Calculated properties

1T-SnSe2 (space group P-3m1), at 4 GPa / TASK / calculated Eg^dir 1.958 eV; vs observed: SnSe2 (CdI2 type (C6), P-3m1) at ambient pressure: smallest direct gap 1.62 eV (direct transition, optical absorption)
LuScN₂ (space group P3m1, no. 156) / HSE06 / calculated Eg^dir 1.720 eV
germanium carbide (space group P-6m2, no. 187), -3% (0001) biaxial strain, out-of-plane dimension fixed / HSEsol / calculated Eg^dir 3.064 eV
ordered Si₀.₃Ge₀.₇ (space group R3m, no. 160), -1% (0001) biaxial strain / HSE06 / calculated Eg^dir 1.276 eV / E_strained − E_unstrained 2.787 meV/atom / average in-plane stress (σxx + σyy)/2 (tensile > 0) -2.063 GPa
rutile tin(IV) oxide (space group P4₂/mnm, no. 136) / LDA / calculated Eg^dir 0.977 eV; vs observed: band gap 3.5 eV (rutile)
titanium orthosilicate (space group Cmmm, no. 65), +1.5% [010]/[001] shear strain / DD-RSH-CAM / calculated Eg^dir 3.693 eV
In₃P₂Sb (space group Imm2, no. 44) / HSE06 / calculated Eg^dir 0.605 eV / hole effective mass mh* harmonically averaged over directions 0.116 m_e
CuGa2AsS2 (space group I-4m2), -1% uniaxial strain along [100] / PBEsol (remark: doubtful: the gap is so narrow that the bands may be crossed or inverted) / calculated Eg^dir 0.035 eV
ordered Si₀.₅Sn₀.₅O₂ (space group Cmmm, no. 65) / DD-RSH-CAM / calculated Eg^dir 5.864 eV
indium orthotantalate (space group C2/m, no. 12) / AM05 / calculated Eg^dir 3.970 eV
Ag₂HgGeS₂Te₂ (space group C2, no. 5) / HSE06 / calculated Eg^dir 0.759 eV
ordered Cd₀.₂₅Zn₀.₇₅O (space group P-4m2, no. 115), lattice parameters set to MgZn₃O₄ values / HSE06 / calculated Eg^dir 1.760 eV; vs observed: Cd0.25Zn0.75O (alloy, P63mc): band gap 2.46 eV (film, near-band-edge luminescence)